trigonal Pt₄IrCo₃ (P-3m1) was studied in r²SCAN, where its largest atom-resolved magnetic moment equals 2.21 Bohr magnetons, its μ0M equals 0.00 T, its magnitude of the spin polarization at the Fermi level equals 0.00 % and its energy of the lowest non-ferromagnetic order relative to the ferromagnetic state equals -6 meV per magnetic atom.
monoclinic Sn₂AuPtLa(110) (P2₁/m) was studied in r²SCAN, where its surface formation energy equals 1.01 J m⁻².
As measured, Hf7Ca2O16 (R-3) has a volume of 12.21 Å³/atom (diffraction). Within r2SCAN, at 300 K with vibrations, rhombohedral Hf₇Ca₂O₁₆ (R-3) is found to have an equilibrium volume at 300 K (r2SCAN + phonons) of 12.31 A^3/atom.
Within r²SCAN, a neutral N vacancy in Zr2NiN (Cmcm) is found to have a change in total supercell magnetisation on introducing a vacancy of 0.00 Bohr magnetons.
Within r²SCAN, tetragonal Ga₂Mg₄N(100) (I4₁/amd) is found to have a surface formation energy of 1.03 J m⁻².
orthorhombic Ga₃Zr₆Si (Amm2) was studied in r²SCAN, where its magnetic moment equals 0.00 Bohr magnetons per atom.
rhombohedral Hf₆O (R-3) was studied in r²SCAN, where its density ρ equals 13.28 g/cm3, its signed distance to the hull of all other phases (positive above) equals -23 meV atom⁻¹, its E_coh per atom equals 6.73 eV atom⁻¹ and its N(EF) equals 0.26 per eV per atom.
orthorhombic NiCo₂Mg₂Si (Cmcm) was studied in GGA-PBEsol, where its volume per atom equals 12.7 A^3/atom.
Within r²SCAN, trigonal AlAuPtHf₂N (P3m1) is found to have a formation enthalpy of -0.89 eV atom⁻¹.
Within r²SCAN, trigonal Nb₈Hg₂N₇ (P-3m1) is found to have a formation enthalpy of -1.03 eV atom⁻¹.
Within HSE, Au4SnS2F4 (P4/mnc) is found to have a calculated E_gap of 2.02 eV.
The (0001) surface of CoPt2 (P-3m1) was studied in r²SCAN, where its surface formation energy equals 0.99 J m⁻².
Within r2SCAN+rVV10, Ba2(PO4)I (Pbcm) is found to have a density ρ of 5.24 g/cm3, a signed distance to the hull of all other phases (positive above) of 13 meV atom⁻¹ and an E_coh per atom of 5.59 eV atom⁻¹.
Within r²SCAN, La2FeIr2 (Cmce) is found to have a density ρ of 10.96 g/cm3, an E_coh per atom of 5.96 eV atom⁻¹ and a N(EF) of 0.685 per eV per atom.
Within r²SCAN, tetragonal ordered Cd₀.₅Zn₀.₅GeP₂ (I-4) is found to have a volume per atom of 21.2 A^3/atom.
Within r²SCAN, tetragonal Al₁₂Rh₁₆CsAs₄ (P4/mmm) is found to have a surface energy of the most stable facet and termination of 0.12 J m⁻² and an electron work function for the energetically most favorable surface orientation and termination of 1.31 eV.
monoclinic AuLa₂Rb₃S₄ (P2₁/c) was studied in r2SCANh, where its calculated minimum vertical gap between the valence and conduction bands equals 1.82 eV, its bandgap calculated with spin–orbit coupling (SOC) equals 1.78 eV, its density ρ equals 4.40 g/cm3 and its signed distance to the hull of all other phases (positive above) equals 27 meV atom⁻¹.
Experimentally, VF4 (P21/m) has a density of 3.15 g/cm³. monoclinic VF₄ (C2/c) was studied in r2SCAN+U+rVV10, where its density ρ equals 3.22 g/cm3 and its signed distance to the hull of all other phases (positive above) equals 20 meV atom⁻¹.
Mg12O11(O2) (Cmme) was studied in r²SCAN, where its density ρ equals 3.53 g/cm3, its signed distance to the hull of all other phases (positive above) equals 71 meV atom⁻¹ and its E_coh per atom equals 5.08 eV atom⁻¹.
Within GGA-PBEsol, orthorhombic Al₇Rh₅Sc(001) (Imm2) is found to have a surface formation energy of 1.74 J m⁻².
Within r²SCAN, trigonal Ta₂TiLiN₄ (P-3m1) is found to have a density ρ of 9.64 g/cm3, a signed distance to the hull of all other phases (positive above) of 145 meV atom⁻¹ and a N(EF) of 0.36 per eV per atom.
tetragonal TcSc₂ (I4/mmm) was studied in r²SCAN, where its magnetic moment equals 0.00 Bohr magnetons per atom.
Within r2SCAN+rVV10, hexagonal RbHf₄B₂BiSe₂ (P6₃/mmc) is found to have a calculated E_gap of 0.00 eV.
monoclinic Co₂TiScSi₂ (P2₁/m) was studied in r²SCAN, where its signed distance to the hull of all other phases (positive above) equals 14 meV atom⁻¹ and its N(EF) equals 0.30 per eV per atom.